cubic SnBiAsTe in F-43m
functional: r2SCAN+rVV10
magnetic moment: 0.0 μB per atom

monoclinic CsCr2F6 in C2/m
functional: PBE+U
density: 3.81 g/cm³

Ti6Ru9Sn4 in I-4
functional: r²SCAN
bulk modulus: 204 GPa

orthorhombic Gd2Ni2Pb in Cmmm
functional: r²SCAN
magnetic moment: 0.0 μB per atom

monoclinic CaYO2(NO2) in Cm
functional: HSE
calculated least direct gap: 4.13 eV
density: 3.53 g/cm³
energy above competing phases: 127 meV/atom

RuIrBr6 in P-31m
functional: r2SCAN+rVV10
formation energy: -0.4 eV per atom

cubic MgZrRuIn in F-43m
functional: r²SCAN
density: 7.59 g/cm³
cohesive energy: 4.29 eV/atom
states at Fermi level: 1.28 per eV per atom

orthorhombic LaPdCd2 in Cmcm
functional: GGA-PBE
magnetic moment: 0.0 μB per atom

monoclinic TiF3 in C2/c
functional: r2SCAN+U
volume: 14 Å³ per atom
experiment: TiF3 (R-3c): volume 14.53 Å³/atom (diffraction)

orthorhombic K2Cd2Te3 in Cmc2_1
functional: r²SCAN
magnetic moment: 0.0 μB per atom

beta-OsP4 in P-1
functional: r²SCAN
volume: 16 Å³ per atom

LaTaO4 in I41/a
functional: GGA-PBE
formation energy: -3.2 eV per atom

monoclinic KAsSeS in Cm
functional: rev-vdW-DF2
density: 3.34 g/cm³

Ag2Sn2Te3 in R-3m, start: HSE06
functional: G₀W₀@HSE06
least direct gap by G0W0 from HSE06: 0.88 eV
excess of the least direct gap over the band gap by G0W0 from HSE06: 0.10 eV

orthorhombic FeNiB in Ima2
functional: r²SCAN
formation energy: -0.2 eV per atom

tetragonal Ti2MnSi2 in P4/mbm
functional: r²SCAN
bulk modulus: 136 GPa
shear modulus: 100 GPa
Young's modulus: 241 GPa

KCa(CO3)F in P-6m2
functional: HSE
calculated band gap: 6.1 eV

CsMn2F5 in Pmmm
functional: r²SCAN
formation energy: -2.9 eV per atom

orthorhombic YCuS2 in P2_12_12_1
functional: r²SCAN
volume: 21 Å³ per atom
experiment: YCuS2 (Pnma): volume 21.06 Å³/atom (diffraction)

Al17Mo4S32 in P-4m2
functional: r²SCAN
volume: 18 Å³ per atom

orthorhombic Mn5FeIr2Ge in Pmn2_1
functional: r²SCAN
largest atomic moment: 3.57 μB
magnetisation: 0.00 T
size of the spin polarisation at Fermi level: 0.0 %
lead of parallel spins over the best other order: -207 meV per magnetic atom

rhombohedral CsTl2LuF6 in R3
functional: r²SCAN
formation energy: -3.1 eV per atom

SrHgSi in C2/m
functional: r²SCAN
magnetic moment: 0.0 μB per atom

orthorhombic CsP in P2_12_12_1
functional: r2SCAN+rVV10
bulk modulus: 18 GPa

NiAuBi2 in P-3m1
functional: r²SCAN
formation energy: 0.0 eV per atom

triclinic CrMoF5 in P-1
functional: r2SCAN+U
formation energy: -2.6 eV per atom

tetragonal LiAlS2 in I-42d
functional: r²SCAN
density: 2.06 g/cm³

monoclinic Li3CuF6 in P2_1/c
functional: r²SCAN
formation energy: -2.6 eV per atom

tetragonal FeNbO4 in I4_1md
functional: r2SCAN+rVV10
formation energy: -2.4 eV per atom

tetragonal MoSi2, compare: mixture
functional: RPBE against the same mixture
energy in RPBE above the mixture of its competing phases: -144 meV per atom

CeScO3 in Pnma
functional: r2SCAN+U
volume: 13 Å³ per atom

hexagonal Ti2ZnN in P6_3/mmc, compare: structure
functional: PBEsol against the same structure
energy in PBEsol above the lower structure in its try's report: 42 meV per atom